BaNbMnP₂ [I4̄m2]; GGA-PBEsol; total magnetic moment per atom: 0.35 μB per atom
CoPtPdAg [Pmmm]; r²SCAN; total magnetic moment per atom: 0.69 μB per atom
tetragonal Mn₃Ga; GGA-PBE; total magnetic moment per atom: 0.41 μB per atom [measured: saturation moment per atom = 0.25 μB (tetragonal D0_22, approximate value)]
titanite-type MnSi₂O₅; PBE+U; total magnetic moment per atom: 0.00 μB per atom
VNbO₄ [P4̄2₁m], FM state; r²SCAN; total magnetic moment per atom: 0.33 μB per atom
MnGa [Pm3̄m], cell parameters taken from MnNi; DFT-LDA; total magnetic moment per atom: 0.00 μB per atom
TaW₂ReSe₈ [Pmm2]; PBE+D3(BJ); total magnetic moment per atom: 0.02 μB per atom
SrMn₃Ge₄O₁₂ [Im3̄]; PBE+U; total magnetic moment per atom: 0.25 μB per atom
PbVGe₂ [R3m], cell parameters taken from PbSiGe₂; GGA-PBE; total magnetic moment per atom: 0.76 μB per atom
Na₂Y₂Mn₃O₁₀ [I4/mmm]; PBE+U; total magnetic moment per atom: 0.53 μB per atom
Li₂AgVO₃ [P4₂/mnm]; r²SCAN; total magnetic moment per atom: 0.20 μB per atom
Li2MgMn3O8 [R-3m]; rSCAN; total magnetic moment per atom: 0.64 μB per atom [measured: Li2MgMn3O8 (P4332): net moment = 0.643 μB/atom (roughly, at 1.8 K, by magnetisation measurements, on a polycrystal)]
Au₂NiFeF₇ [Imma]; r²SCAN; total magnetic moment per atom: 0.27 μB per atom
MoVS₂Se₂ [P6̄m2]; PBE+rVV10L; total magnetic moment per atom: 0.11 μB per atom
CrSnF₆ [R3̄], cell parameters taken from CuSnF₆; GGA-PBE; total magnetic moment per atom: 0.45 μB per atom
MnNbO₄ [I4̄m2]; TPSS; total magnetic moment per atom: 0.66 μB per atom
SrMnSbF [P4/nmm], +0.75% (001) biaxial strain; r²SCAN; total magnetic moment per atom: 0.00 μB per atom
Zn6MnO8 [Fm-3m]; r²SCAN; total magnetic moment per atom: 0.20 μB per atom
ordered CrI₀.₅Br₂.₅, atomically thin sheet, under an in-plane biaxial strain of -1%; GGA-PBE; total magnetic moment per atom: 0.75 μB per atom
lanthanum vanadite [Imma]; GGA-PBEsol; total magnetic moment per atom: 0.40 μB per atom
NbMn₂Al [Fm3̄m]; LDA (VWN); total magnetic moment per atom: 0.50 μB per atom
Ba2LaRuO6 [P-1]; WC; total magnetic moment per atom: 0.30 μB per atom
Fe₂CoPt₂Cu₃ [Pmm2]; GGA-PBEsol; total magnetic moment per atom: 1.07 μB per atom
Mn₃FePd₃Ni [Imm2], under uniaxial strain of +3% in the [100] direction; r²SCAN (remark: not the ground state); total magnetic moment per atom: 2.16 μB per atom
Fe₃BP [Cmcm]; GGA-PBE; total magnetic moment per atom: 0.73 μB per atom
6H-perovskite Ba₃CoSb₂O₉; PBE+U; total magnetic moment per atom: 0.20 μB per atom [measured: saturation moment per atom = 0.1293 μB (single crystal, in a saturating field, along c, 1.3 K, pulsed-field magnetization above the 32.8 T saturation field)]
V₂W₂Se₇Te [P3m1]; DFT-LDA (remark: doubtful: the smearing may have much effect on the result); total magnetic moment per atom: 0.08 μB per atom
FeAs [P63/mmc]; DFT-LDA; total magnetic moment per atom: 0.44 μB per atom
Y₂AlCoO₆ [P6̄m2]; r²SCAN (remark: not the ground state); total magnetic moment per atom: 0.40 μB per atom
WVSe₄, atomically thin sheet, cell parameters taken from WMoSe₄; GGA-PBE; total magnetic moment per atom: 0.13 μB per atom
manganese(II) iodide [P3̄m1]; HSE (remark: not the ground state); total magnetic moment per atom: 1.67 μB per atom
Rb2OsCl3Br3 [Fmm2], on the lattice of K2OsCl3Br3; GGA-PBEsol; total magnetic moment per atom: 0.22 μB per atom